Calculated properties

According to r2SCAN+rVV10, Ag8 Ni1 (#139) has a volume per atom of 16 A^3/atom.
According to HSE06, S1 Se2 Zn3 (#157) has a volume per atom of 22 A^3/atom.
According to GGA-PBEsol, Cd2HgSTe2 (Imm2) has a volume per atom of 31 A^3/atom.
At the PET-OMat-S (machine-learned potential) level, Ca1 F6 In1 V1 (#149) (-2.25% uniaxial strain along [0001]) shows a volume per atom of 18 A^3/atom.
As measured, HgSe (F-43m) has a volume of 28.15 Å³/atom (diffraction). According to Stillinger-Weber (force field), mercury selenide (#160) has a volume per atom of 28 A^3/atom.
Measurements on unstrained KLaS2 (R-3m) find a volume of 28.79 Å³/atom (300 K, diffraction). At the revTPSS level, potassium lanthanum sulfide (#166) (+3% uniaxial strain along [1-100]) shows a volume per atom of 30 A^3/atom.
According to PET-MAD-S 1.6 (machine-learned potential), As1 Ir1 La1 (#109) (+2% biaxial strain in the (100) plane) has a volume per atom of 22 A^3/atom.
According to r2SCAN+D3(BJ)-ATM, Hg4CdSeTe4 (R3m) has a volume per atom of 34 A^3/atom.
At the HSE06 level, Ag1 Cd2 Zn1 (#6) shows a volume per atom of 19 A^3/atom.
At the r2SCAN+D4 level, As3 In5 S3 (#25) shows a volume per atom of 28 A^3/atom.
In experiments on AlAs (F-43m), the volume is 22.67 Å³/atom (diffraction). At the GGA-PBEsol level, wurtzite AlAs (P63mc) shows a volume per atom of 23 A^3/atom.
According to HISS, In4 Lu1 S8 Sc1 (#12) (-1% biaxial strain in the (010) plane) has a volume per atom of 23 A^3/atom.
At the GGA-PBEsol level, Pb3 S3 Se1 Sn1 (#160) shows a volume per atom of 26 A^3/atom.
In the lab, Sb2 Se2 Te1 (R3m) shows a volume of 28.79 Å³/atom (diffraction). According to rVV10, Sb2 Se2 Te1 (#160) has a volume per atom of 30 A^3/atom.
At the TM level, Al2 Bi3 Ga1 (#44) shows a volume per atom of 32 A^3/atom.
At the r²SCAN level, Al2 As4 In3 Sb1 (#160) shows a volume per atom of 27 A^3/atom.
At the r²SCAN level, N1 Pd1 Zr2 (#160) shows a volume per atom of 16 A^3/atom.
According to PET-MAD-S 1.6 (machine-learned potential), molybdenum(III) oxide (#167) (+1.5% uniaxial strain along [11-20]) has a volume per atom of 10 A^3/atom.
According to PET-OMat-S (machine-learned potential), Al1 Na1 Se1 Sn1 Te3 (#1) has a volume per atom of 37 A^3/atom.
At the GGA-PBEsol level, As1 H2 Sb1 Sr2 (#6) shows a volume per atom of 23 A^3/atom.
According to r²SCAN, Al2 S2 Te1 (#9) has a volume per atom of 25 A^3/atom.
At the HSE06 level, Ca1 N4 Sr1 Zr2 (#99) shows a volume per atom of 16 A^3/atom.
At the r²SCAN level, SrCaO2 (I41/amd) shows a volume per atom of 16 A^3/atom.
At the GGA-PBEsol level, Au1 Cu2 La3 Mg3 Zn3 (#44) shows a volume per atom of 21 A^3/atom.
At the MACE-MPA-0 (machine-learned potential) level, MgAu2SiSSe3 (Cm) shows a volume per atom of 25 A^3/atom.
At the GGA-PBEsol level, In2 Pd1 (#225) shows a volume per atom of 21 A^3/atom.
According to OFR2, CdPO2Cl (P21/m) has a volume per atom of 16 A^3/atom.
In experiments on unstrained YC2 (I4/mmm), the volume is 13.95 Å³/atom (diffraction). At the SOGGA level, tetragonal YC2 (I4/mmm) (+1% biaxial strain in the (001) plane) shows a volume per atom of 14 A^3/atom.
At the PET-OMAD-S (machine-learned potential) level, Al1 Zn1 (#8) shows a volume per atom of 15 A^3/atom.
At the SevenNet-0+D3(BJ) (machine-learned potential) level, K1 Sc1 Te2 (#166) shows a volume per atom of 31 A^3/atom.
At the r²SCAN level, Ba1 O6 Sr1 Zr2 (#146) shows a volume per atom of 16 A^3/atom.
According to r²SCAN, Cd3 S1 Te3 Zn1 (#25) has a volume per atom of 31 A^3/atom.